Computed values

When As2Se3 (amorphous, glass) is measured, the density is 4.69 g/cm³. At the PBE+D3(BJ) level, As<sub>2</sub>Se<sub>3</sub> in R-3m shows a density of 5.738 g/cm³, a mean distance to the nearest neighbour of 2.658 Å, a lattice constant a of 3.772 Å, a lattice constant c of 27.25 Å and a mean distance from the As site to its 6 nearest neighbours of 2.706 Å.

Experimentally, CdTe (F-43m) has a formation enthalpy of -102 kJ/mol (298 K). According to PET-OMat-S (machine-learned potential), cinnabar-type CdTe in P3121 has a formation energy of -0.4 eV/atom.

At the DFT-LDA level, B32 LiIn (remark: doubtful) shows a density of states within about 0.2 eV of the Fermi level of 0.166 states/eV per atom.

According to HSE06@PBE, ordered CdS<sub>0.5</sub>Se<sub>0.5</sub> in P3m1 (-1.5% [0001] uniaxial strain) has a calculated band gap of 1.5 eV.

As measured, CuTaS3 (Pnma) has an optical gap of 1.0 eV (roughly, at an unstated temperature, by diffuse reflectance, on a powder). According to DFT (PBEsol), CuTaS<sub>3</sub> in Pnma (biaxially strained by +2% in the (001) plane) has a calculated band gap of 0.5 eV.

At the HSE06@PBE level, Ba<sub>3</sub>CdF<sub>8</sub> in Pm (+2.4% [100] uniaxial strain, lateral dimensions fixed) shows a calculated band gap of 6.9 eV.

According to DFT (PBEsol), RbNaNiF4 in I4mm has a density of 3.846 g/cm³, a mean distance to the nearest neighbour of 2.145 Å, a lattice constant a of 3.992 Å, a lattice constant c of 13.18 Å and a mean distance from the Rb site to its 9 nearest neighbours of 2.845 Å.

At the r2SCAN meta-GGA level, ordered Ta<sub>0.5</sub>Nb<sub>0.5</sub>VO<sub>5</sub> in Pm (biaxially strained by -1.2% in the (100) plane) shows a lowest optical phonon at the zone centre (negative if imaginary) of 34.54 cm⁻¹, a mean electronic relative permittivity of 4.951 and a long-wavelength refractive index (mean over directions) of 2.225.

At the GFN1-xTB (tight binding) level, W3MoS4Se4 in Pm (-1.5% uniaxial strain along [010]) shows a volume of 18 Å³/atom.

According to DFT-LDA, Cs<sub>2</sub>ZnS<sub>2</sub> in Ibam (biaxially strained by +1.5% in the (001) plane) has a lattice constant a of 7.098 Å, a lattice constant b of 13.72 Å, a lattice constant c of 6.181 Å, a density of 4.362 g/cm³, a mean distance to the nearest neighbour of 2.757 Å and a shortest distance from Cs to its first shell of neighbours of 3.374 Å.

According to HSE06 hybrid DFT, K2Te3 in Pnma (+2.25% biaxial strain in the (001) plane, other dimensions held) (remark: doubtful: the k-points may have missed a band edge, or a crossing of bands) has a calculated smallest direct gap of 1.566 eV.

According to PET-OMat-S (machine-learned potential), RbB<sub>2</sub>C<sub>6</sub> in Amm2 has a volume of 15 Å³/atom.

According to PET-OMat-S (machine-learned potential), TaCo<sub>2</sub>Ag in Fm-3m has a shear modulus (Hill average) of 54.74 GPa, a Young's modulus (Hill average) of 150.1 GPa, an elastic constant C11 of 222.1 GPa, an elastic constant C12 of 180.3 GPa, an elastic constant C44 of 101.9 GPa and a Poisson's ratio (Hill average) of 0.371.

According to RPBE, Ti<sub>2</sub>SnO in Cmmm (remark: doubtful: it includes the strain energy of another functional's geometry) has a formation energy of -1.0 eV/atom.

At the PBE0@PBE level, an ultrathin sheet of WS<sub>2</sub> shows a calculated smallest direct gap of 3.131 eV.

According to SevenNet-0 (machine-learned potential), Zr<sub>2</sub>CN in R-3m has a volume of 13 Å³/atom.

At the DFT (PBE) level, a sheet of InGaSSe shows a lowest optical phonon at the zone centre (negative if imaginary) of 50.82 cm⁻¹.

According to DFT (PBE), an ultrathin sheet of PtSSe (+1% in-plane biaxial strain) has a mean distance to the nearest neighbour of 2.448 Å, a height between the outermost atoms of 2.592 Å, a shortest distance from Pt to its first shell of neighbours of 2.413 Å and a longest distance from Pt to its first shell of neighbours of 2.530 Å.

At the vdW-DF-cx level, CaCNBi in R3m (remark: doubtful: so small a gap may close between the k-points) shows a calculated band gap of 0.0 eV.

According to DFT (PBE), BC<sub>2</sub>N in Pmm2 (+4.5% [010] uniaxial strain, lateral dimensions fixed) has an energy relative to the unstrained cell of 29.47 meV/atom and a uniaxial stress, positive in tension of 33.80 GPa.

According to r2SCAN meta-GGA, ordered Ge<sub>0.25</sub>Si<sub>0.75</sub>O<sub>2</sub> in P3 (external pressure of 1.5 GPa) has a volume of 16 Å³/atom.

At the DFT (PBE) level, W<sub>3</sub>Co<sub>8</sub>Al in R3m (in the Nb<sub>3</sub>Co<sub>8</sub>Al lattice) shows a mean distance to the nearest neighbour of 2.480 Å and a mean distance from the W site to its 16 nearest neighbours of 2.802 Å.

When unstrained SiC (6H, P63mc) is measured, a = 3.07 Å (300 K) and the density is 3.21 g/cm³. At the DFT (PBEsol) level, moissanite-6H (SiC) (biaxially strained by -2% in the (0001) plane) shows a lattice constant a of 3.019 Å, a lattice constant c of 15.18 Å, a density of 3.334 g/cm³, a mean distance to the nearest neighbour of 1.859 Å, a shortest distance from Si to its first shell of neighbours of 1.858 Å and a longest distance from Si to its first shell of neighbours of 1.888 Å.

According to HSE06 hybrid DFT, CuO in P4<sub>2</sub>/mnm has a calculated band gap of 0.0 eV.